Calculated properties

Calculations on AlNb$_2$C (aluminum niobium carbide) [Cm, monoclinic] with DFT (PBEsol) (remark: doubtful: it relaxed to a cell whose proportions differ from the given one's by over 8%) yield a K$_0$ of 185 GPa. Measurements on AlNb2C (P63/mmc) find a bulk modulus of 165 GPa (polycrystal, ultrasonic speeds of sound). Calculations on S substituting for Br in ThPo2Br2 [C2/m] (1 in 12) with N12 (remark: doubtful: it includes the strain energy of another functional's geometry) yield an energy of substitution of 0.58 eV.